Computed values

With r2SCAN, we obtain for CoMo3 [Pm-3n] a rigidity modulus of 111 GPa and a modulus of elasticity of 289 GPa.
Calculations on Au3CuPt2La3 [P-62m] with r2SCAN yield a rigidity modulus of 29 GPa and a modulus of elasticity of 79.1 GPa.
With r2SCAN, we obtain for ordered NbAs0.5P0.5 [Pmn21] a rigidity modulus of 72.3 GPa and a modulus of elasticity of 187 GPa.
With r²SCAN+U, we obtain for MnFeF6 [C2/c] a rigidity modulus of 33 GPa and a modulus of elasticity of 70 GPa.
Calculations on ReCu2Cl6 [P-3] with r²SCAN+rVV10 yield a rigidity modulus of 9 GPa and a modulus of elasticity of 24 GPa.
Calculations on AlCo2Fe4Mg4Ge6 [Cmm2] with r2SCAN yield a rigidity modulus of 41 GPa and a modulus of elasticity of 105 GPa.
Calculations on Ni4PbTl3O14 [R-3m] with r2SCAN yield a rigidity modulus of 52 GPa and a modulus of elasticity of 143 GPa.
With r2SCAN, we obtain for ZnCr2C [P63/mmc] a rigidity modulus of 112 GPa and a modulus of elasticity of 270 GPa.
With LDA, we obtain for Ni3PdPtCu3 [P4mm] a rigidity modulus of 83 GPa and a modulus of elasticity of 221 GPa.
With r²SCAN+rVV10, we obtain for IrPt2O6 [P-31m] a rigidity modulus of 60 GPa and a modulus of elasticity of 149 GPa.
Calculations on Mn3Si [Fm-3m] with r2SCAN yield a rigidity modulus of 81 GPa and a modulus of elasticity of 213 GPa.
Calculations on monoclinic HfO2 [P21/c] with r2SCAN yield a rigidity modulus of 103 GPa and a modulus of elasticity of 265 GPa. When it is measured, the shear modulus is 109.2 GPa (powder, sonic resonance at room temperature) and the Young's modulus is 246 GPa (monoclinic, ceramic, 298 K).
With r²SCAN+rVV10, we obtain for CmSeI [Pmmn] a rigidity modulus of 13 GPa and a modulus of elasticity of 32 GPa.
With r2SCAN, we obtain for RuMg6O8 [Fm-3m] a rigidity modulus of 100 GPa and a modulus of elasticity of 244 GPa.
Calculations on LuVO3 [Pnma] with r²SCAN+U yield a rigidity modulus of 95 GPa and a modulus of elasticity of 248 GPa.
With r²SCAN+rVV10, we obtain for GaHgTeI3 [P1] a rigidity modulus of 6 GPa and a modulus of elasticity of 14 GPa.